Computed values

r2SCAN+D4 run on triclinic Br1 Cl4 Ge1 in P1, triclinic finished: calculated electronic band gap = 2.95 eV
hybrid DFT (HSE06) run on NaYS2 in R-3m finished: calculated electronic band gap = 3.23 eV; vs expt.: NaYS2 (R-3m): band gap 4.01 eV (doped, band edge in photoluminescence excitation)
G0W0 with spin-orbit coupling run on rhombohedral As2 Ba2 Ca2 Te1 in R-3m, rhombohedral finished: calculated electronic band gap = 2.50 eV
hybrid DFT (HSE06) run on orthorhombic K2 S3 Ti1 in Cmcm, orthorhombic finished: calculated electronic band gap = 2.10 eV